Simulation summary

We ran PET-OMAD-S+D3(BJ) (machine-learned potential) on AuAgCaGeS4 [C2] and found that its lowest ω_opt(Γ) (< 0 if imaginary) is 19.60 cm^-1.
We ran DFT-LDA on fcc Ar [Fm-3m] (+1.6% biaxial strain in the (111) plane) and found that its electron effective mass is 0.51 m_0. Measurements on unstrained Ar (solid, Fm-3m) find an electron mass of 0.45 m_e (from Wannier series of methyl iodide impurity, impurity absorption spectra).
When AgTi [P4/mmm] is calculated with EAM (force field), the cell volume per atom is 17.7 Å³/atom. Experiment gives it a volume of 17.17 Å³/atom (diffraction).
We ran GGA-PBEsol on NbTaN [Cm] ((001) plane strained biaxially by +1.5%) (remark: doubtful) and found that its elastic strain energy is 8.150 meV/atom.
We ran GGA-PBEsol on Mg3Cd2S3Se2 [Imm2] ((010) plane strained biaxially by -1.6%) and found that its cell volume per atom is 24.4 Å³/atom.
We ran HSE06 hybrid DFT on MoW4Nb [C2/m] and found that its average DOS within approximately ±0.2 eV of the Fermi level is 0.304 states/eV per atom, its Hill-averaged shear modulus GH is 139.2 GPa, its Young's modulus (Voigt–Reuss–Hill average) is 361.2 GPa, its Poisson's ratio from the Hill-averaged bulk and shear moduli is 0.298, its polycrystalline P-wave velocity is 5.500 km/s and its polycrystalline shear wave velocity is 2.952 km/s.
We ran GGA-PBEsol on HfZrO4 [Cmmm] and found that its lowest ω_opt(Γ) (< 0 if imaginary) is 109.8 cm^-1, its average high-frequency dielectric constant is 4.934 and its orientationally averaged refractive index in the long-wavelength limit is 2.221.
We ran GGA-PBEsol on AgAuCu4 [C2/m] and found that its average DOS within approximately ±0.4 eV of the Fermi level is 0.283 states/eV per atom.
When LiGeBiS3 [P3m1] is calculated with GGA-PBEsol, the cell volume per atom is 20.4 Å³/atom.
When CaSnBr4 [C2/m] is calculated with r2SCAN+rVV10, the bulk modulus K is 16 GPa.
We ran r2SCAN meta-GGA on Na2ThAs2 [P-3m1] and found that its cell volume per atom is 26.4 Å³/atom.
When PNO2F6 [C2/m] (+2% (001) biaxial strain, out-of-plane dimension fixed) is calculated with MACE-MPA-0+D3(BJ) (machine-learned potential), the elastic strain energy is 0.616 meV/atom and the average in-plane stress (σxx + σyy)/2 (tensile > 0) is 0.353 GPa.
We ran MACE-MPA-0 (machine-learned potential) on Na2HgSiSSe3 [Cm] and found that its bulk modulus K is 24 GPa.
We ran SCAN+rVV10 on Pb4AtI7 [Cm] and found that its computed band gap is 2.36 eV.
When BiPu4N3 [Pm-3m] is calculated with rVV10, the cell volume per atom is 21.2 Å³/atom.
We ran AM05 on Cu5Ni2Al [C2/m] and found that its average DOS within approximately ±0.2 eV of the Fermi level is 0.405 states/eV per atom.
When UIn3 [Pm-3m] is calculated with GGA-PBEsol, the polycrystalline shear wave velocity is 2.168 km/s and the Debye temperature derived from elastic moduli is 249.5 K. In experiments on it, the Debye temperature is 174 K (AuCu3 type, powder, 0 K, calorimetric, approximate, not corrected for antiferromagnetic contribution, low-temperature specific heat).
When Ta3Zr [Fm-3m] (cell parameters taken from TiTa3) is calculated with SevenNet-l3i5 (machine-learned potential), the elastic stiffness coefficient c11 is 209.8 GPa, the elastic stiffness coefficient c12 is 185.7 GPa and the elastic stiffness coefficient c44 is -5.58 GPa.
When PbTl2Br4 [C2/m] (-3.6% [100] uniaxial strain) is calculated with GGA-PBEsol, the hole effective mass mh* harmonically averaged over directions is 0.357 m_0, the elastic strain energy is 0.891 meV/atom and the uniaxial stress (tension positive) is -0.180 GPa.
We ran SCAN on AlAuAg2 [P4/mmm] and found that its average DOS within approximately ±0.2 eV of the Fermi level is 0.304 states/eV per atom and its mean Fermi speed is 9.251 10⁵ m/s.
We ran evGW0@r2SCAN on SrCF [C2/m] and found that its computed band gap is 6.65 eV.
When SnNiPd2 [P4/mmm] is calculated with HSE06 hybrid DFT, the bulk modulus K is 168 GPa.
When δ′-dititanium nitride (ε = +2.4% along [001], all other strain components zero) is calculated with WC, the average DOS within approximately ±0.2 eV of the Fermi level is 0.409 states/eV per atom, the elastic strain energy is 6.727 meV/atom and the uniaxial stress (tension positive) is 7.117 GPa.
We ran PBE0 on NaGaTe2 [P-4m2] and found that its computed direct gap Eg,dir is 1.858 eV and its optical transition energy (median) is 5.956 eV.